Simulation summary

We ran optB86b-vdW on the (001) surface of Ru2Al3 in I4/mmm (21.4 Å film) and found that its electron work function is 3.4 eV.

We ran DFT (PBE) on Ti4CrFe2Ni(11-20) surface in R3m, rhombohedral (6.3 Å slab) (remark: doubtful) and found that its electron work function is 4.4 eV.

When PbGe(11-20) surface in R-3m, rhombohedral (3.4 Å slab) is calculated with DFT-LDA, the electron work function is 4.4 eV.

We ran PBE+D3(BJ) on Li2Sn5(1 0 0) surface in P4/mbm, tetragonal (10.2 Å slab) and found that its electron work function is 3.9 eV.

When Mn3Sn(0001) surface in P63/mmc, hexagonal (4.2 Å slab) is calculated with DFT (PBEsol), the electron work function is 4.5 eV.

We ran DFT (PBEsol) on AuCu3Sn4(10-10) surface in P-3m1, trigonal (7.4 Å slab) and found that its electron work function is 4.2 eV.

When IrGe(0 0 1) surface in Pnma, orthorhombic (6.3 Å slab) is calculated with r²SCAN+rVV10, the electron work function is 4.9 eV.

We ran DFT (PBE) on CoPtGeSi(0 0 1) surface in P21, monoclinic (11.0 Å slab) and found that its electron work function is 5.3 eV.

We ran DFT (PBEsol) on a (0 1 0) slab of Ge2Sb2Te5 (GST) in Cm, monoclinic (9.0 Å slab) and found that its electron work function is 4.7 eV. Experiment gives Ge2Sb2Te5 (metastable rock salt, Fm-3m) a work function of 5.1 eV (film, (111) face, laser photoemission).

We ran DFT (PBEsol) on δ-titanium nitride(0 0 1) surface (8.4 Å slab) and found that its electron work function is 2.8 eV. When TiN (Fm-3m) is measured, the work function is 3.9 eV (device electrode).

We ran PW91 on hcp iron(11-20) surface (4.9 Å slab) (remark: doubtful) and found that its electron work function is 4.5 eV. In the lab, Fe (Im-3m) shows a work function of 4.31 eV (average of many determinations).

We ran DFT (PBEsol) on the (001) surface of MnFe2Ni3 in P2/m (12.2 Å film) and found that its electron work function is 5.0 eV.

We ran DFT (PBE) on L12 Cu3Pt(1 1 1) surface (10.6 Å slab) (remark: doubtful: the k-mesh, or the interpolation on it, may be too coarse) and found that its electron work function is 5.0 eV.

We ran DFT (PBEsol) on InGaP2(11-20) surface in R-3m, rhombohedral (3.7 Å slab) and found that its electron work function is 4.7 eV.

We ran DFT (PBE) on FeNiSi2(1 0 0) surface in P21, monoclinic (13.4 Å slab) (remark: doubtful) and found that its electron work function is 4.6 eV.

When the (10-10) surface of ZnAl2 in P-3m1 (9.7 Å film) is calculated with DFT (PBEsol), the electron work function is 4.2 eV.

When fcc cobalt(1 1 0) surface (3.7 Å slab) is calculated with DFT (PBE), the electron work function is 4.3 eV. Experiment gives Co (fcc, Fm-3m) a work function of 5 eV.

We ran DFT (PBE) on Sc2Ni2In(1 0 0) surface in P4/mbm, tetragonal (3.5 Å slab) and found that its electron work function is 3.2 eV.

When an ultrathin sheet of HfGeSe3S is calculated with DFT-LDA, the electron work function is 6.2 eV.

When PtAgCu2(1 1 0) surface in Pmm2, orthorhombic (6.6 Å slab) is calculated with DFT (PBEsol) (remark: doubtful), the electron work function is 5.0 eV.

When Pd2GeSi(1 0 0) surface in Pmn21, orthorhombic (7.0 Å slab) is calculated with WC, the electron work function is 4.5 eV.

We ran DFT-LDA on beta-diniobium nitride(11-20) surface (5.2 Å slab) and found that its electron work function is 3.9 eV.

We ran DFT-LDA on a (1 0 0) slab of CaN2 (calcium diazenide) in I4/mmm, tetragonal (3.5 Å slab) and found that its electron work function is 3.2 eV.

We ran DFT (PBEsol) on AuZnGa(10-10) surface in P-62m, hexagonal (12.5 Å slab) and found that its electron work function is 4.7 eV.

We ran DFT (PBE) on Al3NAs2(1 0 0) surface in I-4m2, tetragonal (5.6 Å slab) and found that its electron work function is 4.5 eV.

We ran PW91 on Pt3Au(0 0 1) surface in C2/c, monoclinic (6.9 Å slab) and found that its electron work function is 5.8 eV.

We ran rVV10 on AlCu(0 0 1) surface in C2/m, monoclinic (21.6 Å slab) and found that its electron work function is 4.6 eV.

We ran DFT (PBEsol) on CsCl-type ruthenium monosilicide(1 1 0) surface in Pm-3m, cubic (8.2 Å slab) and found that its electron work function is 5.0 eV.

When the (100) surface of VCoAg in Imm2 (7.4 Å film) is calculated with PW91 (remark: doubtful), the electron work function is 4.1 eV.

We ran DFT-LDA on RuCuAl4(1 0 0) surface in I422, tetragonal (11.9 Å slab) and found that its electron work function is 4.4 eV.

We ran DFT (PBEsol) on a (11-20)-cut slab of NiCu (thickness ≈ 7 Å, indexed as {110} in the underlying cubic cell, Ag substituted for the outermost Cu) and found that its electron work function is 4.4 eV.

When an ultrathin sheet of NiSe (nickel selenide) in P4/nmm, tetragonal (4 ML) is calculated with PBE+D3(BJ), the electron work function is 4.8 eV.